Simulation summary

Experiment gives TiAg (P4/mmm) a volume of 17.17 Å³/atom (diffraction). At the revPBE level, B11 TiAg [P4/nmm] shows a volume of 18 Å³/atom. When CaZn2P2 (P-3m1) is measured, the volume is 19.31 Å³/atom (diffraction). According to r2SCAN0, CaZn2P2 [#164] has a volume of 19 Å³/atom.